Calculations on ZnInGaHfN4 in Pm with HSE06 (remark: without LO-TO splitting) yield a highest Γ-point phonon frequency of 736 cm-1.

Calculations on BeS in P-3m1 with rVV10 (remark: without LO-TO splitting) yield a highest Γ-point phonon frequency of 574 cm-1.

With PET-OMat-S (machine-learned potential), we obtain for HfRhCuSi2 in I-4m2 (remark: without LO-TO splitting) a highest Γ-point phonon frequency of 516 cm-1.

With PBEsol, we obtain for HfRhCo4 in F-43m (lattice fixed to that of NbRhCo4) (remark: without LO-TO splitting) a highest Γ-point phonon frequency of 390 cm-1.

Calculations on PtMn in Pm-3m with LDA (remark: not the ground state; without LO-TO splitting) yield a highest Γ-point phonon frequency of 209 cm-1.

Calculations on Cs2P2SO5 in Imm2 (+2% biaxial strain in the (001) plane) with r2SCAN (remark: without LO-TO splitting) yield a highest Γ-point phonon frequency of 1253 cm-1.

Calculations on K2NaLuF6 in I4/m with r2SCAN (remark: without LO-TO splitting) yield a highest Γ-point phonon frequency of 506 cm-1.

Calculations on zinc-blende SrO in F-43m with PBEsol (remark: without LO-TO splitting) yield a highest Γ-point phonon frequency of 326 cm-1. In the lab, SrO (Fm-3m) shows a highest zone-centre phonon of 227 cm⁻¹ (infrared dielectric response).

With PBEsol, we obtain for La2Al3Si in Pmm2 (remark: without LO-TO splitting) a highest Γ-point phonon frequency of 417 cm-1.

With r²SCAN+rVV10, we obtain for HfZrS2Te2 in P-3m1 (+1% isotropic strain within the (0001) plane) (remark: without LO-TO splitting) a highest Γ-point phonon frequency of 306 cm-1.

Calculations on NaCa2AlS4 in I-42m with PBEsol (remark: without LO-TO splitting) yield a highest Γ-point phonon frequency of 427 cm-1.

Calculations on NaAu2PSe4 in I222 (at 1.5 GPa) with HISS (remark: without LO-TO splitting) yield a highest Γ-point phonon frequency of 469 cm-1.

Calculations on LiMoOsGa in F-43m (on the lattice of LiMoOsAl) with PBEsol (remark: without LO-TO splitting) yield a highest Γ-point phonon frequency of 447 cm-1.

Calculations on Br2ICl in C2/m (+3% biaxial strain in the (001) plane, other dimensions held) with r²SCAN+D3(BJ) (remark: doubtful: it relaxed to a cell whose proportions differ from the given one's by over 8%; without LO-TO splitting) yield a highest Γ-point phonon frequency of 260 cm-1.

Calculations on Nb2ReZn in P4/mmm with BLYP (remark: without LO-TO splitting) yield a highest Γ-point phonon frequency of 211 cm-1.

With PBEsol, we obtain for Mn2FeGa in F-43m (-1% biaxial strain in the (001) plane) (remark: doubtful; without LO-TO splitting) a highest Γ-point phonon frequency of 286 cm-1.

Calculations on LiMgZrAu in F-43m with PBEsol (remark: without LO-TO splitting) yield a highest Γ-point phonon frequency of 368 cm-1.

With r2SCAN, we obtain for PbNb2GaSb2 in P-4m2 (remark: without LO-TO splitting) a highest Γ-point phonon frequency of 219 cm-1.

With PBEsol, we obtain for Pb2HgSnS4 in Pmm2 (remark: without LO-TO splitting) a highest Γ-point phonon frequency of 231 cm-1.

Calculations on Al2SbAs in P4/mmm (+2.4% uniaxial strain along [110], other dimensions held) with PBEsol (remark: without LO-TO splitting) yield a highest Γ-point phonon frequency of 277 cm-1.

With PBEsol, we obtain for Zr2N in I41/amd ((001) biaxial strain, ε_∥ = +4.5%, ε_⊥ = 0) (remark: without LO-TO splitting) a highest Γ-point phonon frequency of 529 cm-1.

Calculations on IrTeBr in P3m1 (lattice fixed to that of IrTeCl) with rev-vdW-DF2 (remark: without LO-TO splitting) yield a highest Γ-point phonon frequency of 226 cm-1.

With PBEsol, we obtain for MgIn2Se4 in I-42m (+0.8% biaxial strain in the (110) plane) (remark: without LO-TO splitting) a highest Γ-point phonon frequency of 278 cm-1.

Calculations on stannite-type Cu2CdSiTe4 with r2SCAN (remark: without LO-TO splitting) yield a highest Γ-point phonon frequency of 350 cm-1.